Simulation summary

formula & symmetry & system & lab value & functional & remark & result \\
\hline
monoclinic Cd$_4$GeSiO$_8$ & P2/m, No. 10 & - & - & MACE-MPA-0 (machine-learned potential) & without LO-TO splitting & highest phonon wavenumber at q = 0 (without LO–TO splitting) 682 cm^-1 \\
orthorhombic ZnNiPt$_2$ & Pmmm, No. 47 & ISPIN = 1 & - & DFT (r2SCAN) & - & cell parameter a 2.767 Å; cell length b 3.567 Å; c 5.524 Å; ρ 15.66 g cm⁻³; average nearest-neighbor distance ⟨d$_{NN}$⟩ 2.639 Å \\
cubic CoTi & Pm$\bar{3}$m, No. 221 & - & - & vdW-DF & doubtful & net magnetic moment μ 0.38 μB/atom \\
Li8Ge & I4/mmm & - & - & hybrid DFT (HSE06) & - & mean density of states in a window of roughly ±0.2 eV centred on E$_F$ 0.248 states/eV per atom \\
tetragonal Li$_3$AuCa & I4mm, No. 107 & - & - & MACE-MPA-0 (machine-learned potential) & without LO-TO splitting & highest phonon wavenumber at q = 0 (without LO–TO splitting) 339 cm^-1 \\
hexagonal SnInTa$_4$C$_2$ & P$\bar{6}$m2, No. 187 & - & - & WC & - & mean density of states in a window of roughly ±0.2 eV centred on E$_F$ 0.439 states/eV per atom \\
V2MoTe6 & C2/m & +1.5% uniaxial strain along [100] & - & DFT (r2SCAN) & - & mean density of states in a window of roughly ±0.2 eV centred on E$_F$ 0.347 states/eV per atom \\
orthorhombic Au$_5$Cr$_3$ & Cmmm, No. 65 & - & - & hybrid DFT (HSE06) & not the ground state & net magnetic moment μ 1.71 μB/atom \\
tetragonal GeS$_2$ & I$\bar{4}$2d, No. 122 & - & GeS2 (amorphous): bulk modulus 13.5 GPa & DFT (PBEsol) & - & incompressibility 22 GPa \\
orthorhombic Co$_2$Ni$_3$ & Cmmm, No. 65 & with the lattice vectors of Rh$_3$Co$_2$ & - & PET-OMat-S (machine-learned potential) & - & incompressibility 75 GPa \\
trigonal Ag$_3$NiBa$_2$Si$_2$ & P3m1, No. 156 & pressure: 6 GPa & - & PBEsol+DMFT & - & largest long-lived d-shell local moment in the paramagnetic state 0.063 μB; largest instantaneous d-shell magnetic moment 0.918 μB; QP mass enhancement 1.105 \\
tetragonal ZnBa$_2$F$_6$ & I4/mmm, No. 139 & -1% biaxial strain parallel to (110) & - & DFT (PBEsol) & - & volume 14.7 Å3/atom \\
tetragonal CdBaNaP & P4/nmm, No. 129 & - & - & DFT (r2SCAN) & doubtful: the cell is unstable against strain in DFT & elastic constant C$_{11}$ 22.08 GPa; elastic constant C$_{12}$ 40.06 GPa; elastic constant C$_{13}$ 16.70 GPa; elastic constant C$_{33}$ 29.71 GPa; elastic constant C$_{44}$ 1.86 GPa \\
tetragonal Sr$_3$Ge$_2$O$_7$ & I4/mmm, No. 139 & +1.5% strain applied along the [110] axis & - & MACE-MPA-0 (machine-learned potential) & - & volume 12.7 Å3/atom \\
hexagonal La$_2$O$_3$ & P$\bar{3}$m1, No. 164 & [1$\bar{1}$00], [0001] shear strain component = +3% & - & DFT (PBEsol) & doubtful & conduction-band effective mass 1.35 m0 \\
tetragonal ZrNCl & P4/nmm, No. 129 & - & - & hybrid DFT (HSE06) & doubtful: it includes the strain energy of another functional's geometry & enthalpy of formation -1.80 eV per atom \\
Ba2Au6SiGe & P4mm & at 6 GPa & - & DFT (r2SCAN) & doubtful: the k-mesh, or the interpolation on it, may be too coarse & mean density of states in a window of roughly ±0.2 eV centred on E$_F$ 0.414 states/eV per atom \\
tetragonal CoCdSe$_2$ & P$\bar{4}$m2, No. 115 & - & - & DFT (LDA) & not the ground state & volume 21.6 Å3/atom \\
rhombohedral Cd$_5$S$_4$Se & R3m, No. 160 & +0.5% biaxial strain parallel to (0001) & - & DFT (PBEsol) & - & computed bandgap energy 0.66 eV \\
Pb2MgSn3S6 & C2/m & - & - & DFT (PBEsol) & doubtful: the gap is so narrow that the bands may be inverted & hole effective mass m$_h$* harmonically averaged over directions 0.147 m0 \\
tetragonal Ga$_5$NiU & P4/mmm, No. 123 & - & band gap 0 eV (a metal, no gap) & hybrid DFT (HSE06) & not the ground state & computed bandgap energy 0.00 eV \\
triclinic C$_{14}$H$_{16}$Cu$_2$N$_8$S$_4$ & P$\bar{1}$, No. 2 & pressure: 1.5 GPa & C14H16Cu2N8S4 (P-1) at ambient pressure: volume 11.05 Å³/atom (100 K, diffraction) & rVV10 & - & volume 10.1 Å3/atom \\
monoclinic In$_2$La$_3$Ge$_4$ & C2/m, No. 12 & - & - & DFT (r2SCAN) & - & volume 25.3 Å3/atom \\
tetragonal HgMgGe$_2$P$_4$ & I$\bar{4}$, No. 82 & -1.2% strain applied along the [001] axis & - & DFT (PBEsol) & - & volume 21.9 Å3/atom \\